[r²SCAN+SOC] InAl2B2As5 (space group Imm2, #44): V/N = 19.7 Å3/atom
[MACE-MPA-0 (machine-learned potential)] Mg5S3SeTe (space group R3m): polycrystalline shear modulus in the Voigt-Reuss-Hill approximation = 16.00 GPa, Hill-averaged Young's modulus = 43.32 GPa, C11 = 74.79 GPa, C12 = 37.10 GPa, C13 = 33.19 GPa, C33 = 87.12 GPa
[DFT-HSE06] Rb2CdF2Cl2 (space group I4/mmm, #139): calculated bandgap = 5.30 eV
[HISS] Mg3HgS4 (space group Cmmm), +5.4% shear strain between [100] and [010]: lowest zone-center optical phonon frequency (negative if imaginary) = 60.64 cm-1
[r²SCAN+SOC] W5NbRh2 (space group P-4m2): V/N = 15.7 Å3/atom
[DFT-HSE06] Ti6GaAs2 (space group P-62m, #189): C33 = 182.0 GPa, C44 = 94.56 GPa, VRH Poisson's ratio = 0.266, longitudinal wave velocity of the polycrystalline aggregate = 6.587 km/s, polycrystalline transverse sound velocity = 3.721 km/s, Debye temperature derived from elastic moduli = 489.4 K
[DFT-HSE06] Ba2Au3Ga (space group Pmm2, #25): mean density of states in a window of roughly ±0.2 eV centred on EF = 0.474 states/eV per atom
[DFT-r2SCAN] Zr2GaC (space group R-3m, #166): V/N = 16.9 Å3/atom
[DFT-r2SCAN] In2AlAs2Sb (space group P3m1, #156), cell parameters taken from In2AlP2Sb: mean NN distance = 2.560 angstrom, average nearest-neighbor distance at the 4-coordinate As site = 2.561 angstrom
[r²SCAN+SOC] BaNi2P2 (space group I4/mmm, #139), under 3 GPa: calculated bandgap = 0.00 eV [experiment: BaNi2P2 (122 type, I4/mmm) at ambient pressure: band gap = 0 eV (a metal, no gap)]
[HSEsol] CaYCuSi (space group F-43m, #216): mean density of states in a window of roughly ±0.2 eV centred on EF = 0.354 states/eV per atom, average vF = 5.199 10⁵ m/s, polycrystalline shear modulus in the Voigt-Reuss-Hill approximation = 42.38 GPa, Hill-averaged Young's modulus = 104.8 GPa, C11 = 112.4 GPa, C12 = 43.32 GPa
[DFT-r2SCAN] MgLaNi2Sb2 (space group P-3m1), on the lattice of MgLaNi2As2: calculated bandgap = 0.00 eV
[DFT-PBEsol] K4SiCN4 (space group C2/m): electron effective mass = 0.67 m_e
[Stillinger-Weber (force field)] CdZn4Se3Te2 (space group Imm2, #44): bulk elastic modulus = 66 GPa
[GFN1-xTB (tight binding)] W2TiS5Te (space group Cm, #8) (remark: without LO-TO splitting): maximum zone-center phonon frequency (no LO-TO splitting) = 421 cm-1
[BEEF-vdW] Li4SrSb2 (space group R-3m, #166): V/N = 23.4 Å3/atom
[DFT-r2SCAN] InAlSb2 (space group R3m), -1.5% biaxial strain in the (0001) plane: V/N = 31.6 Å3/atom
[DFT-r2SCAN] Pt (space group Fm-3m): V/N = 15.3 Å3/atom [experiment: volume = 15.08 Å³/atom (diffraction)]
[DFT-PBEsol] delta′-NbN (space group P63/mmc), -1.6% uniaxial strain along [0001]: basal-plane ρλ = 22.10 10⁻¹⁶ Ω m², (ρλ)_c = 14.48 10⁻¹⁶ Ω m², strain energy per atom = 4.880 meV/atom, σ (uniaxial, tension positive) = -9.398 GPa
[DFT-PBEsol] ScPtZn (space group P-62m, #189): lowest zone-center optical phonon frequency (negative if imaginary) = 74.27 cm-1
[DFT-PBEsol] GaAl2B2As5 (space group R3m, #160): calculated Eg^dir = 0.335 eV
[DFT (LDA)] Zn5S3SeTe (space group R3m, #160), (10-10) plane strained biaxially by -1.5%: V/N = 20.6 Å3/atom
[GW (G₀W₀@r²SCAN)] TiIrCdAl (space group F-43m): calculated Eg^dir = 1.188 eV
[DFT-HSE06] Ag6TeS6 (space group R-3m, #166): calculated bandgap = 0.00 eV
[PET-OMAD-S+D3(BJ) (machine-learned potential)] Zr3SSe5 (space group P3m1, #156), under 1 GPa: lowest zone-center optical phonon frequency (negative if imaginary) = 35.56 cm-1
[AM05] Hf2VMo2 (space group R-3m, #166), +1.2% [11-20] uniaxial strain: mean density of states in a window of roughly ±0.2 eV centred on EF = 1.112 states/eV per atom
[r²SCAN+D3(BJ)-ATM] Mg2SiO4 (space group I-42d, #122): lowest zone-center optical phonon frequency (negative if imaginary) = 121.9 cm-1, ε∞ (isotropic average) = 2.671, directionally averaged long-wavelength refractive index = 1.634, refractive index difference ne − no = -0.013 [experiment: Mg2SiO4 (forsterite, Pnma): size of the birefringence = 0.035 (at 589 nm); Mg2SiO4 (olivine): refractive index = 1.651 (at 589 nm, mean index)]
[DFT-HSE06] YScO3 (space group P21/m, #11), cell parameters taken from LaScO3: calculated Eg^dir = 4.943 eV
[DFT-r2SCAN] Cs2HfCl4Br2 (space group I4/mmm, #139) (remark: doubtful): hole effective mass (harmonic mean over directions) = 1.595 m_e
[DFT-HSE06] MoSi2-type Cr2Al, +2% [100] uniaxial strain, lateral dimensions fixed: mean density of states in a window of roughly ±0.2 eV centred on EF = 0.465 states/eV per atom, average vF = 4.888 10⁵ m/s, strain energy per atom = 6.325 meV/atom, σ (uniaxial, tension positive) = 7.873 GPa
[DFT-PBEsol] BaSrCdAs2 (space group Cmc21), on the lattice of BaSrMgAs2: lowest zone-center optical phonon frequency (negative if imaginary) = 61.05 cm-1
[DFT-r2SCAN] YC (space group R-3m, #166), cell parameters taken from YB: mean NN distance = 2.252 angstrom, average nearest-neighbor distance at the 3-coordinate C site = 1.932 angstrom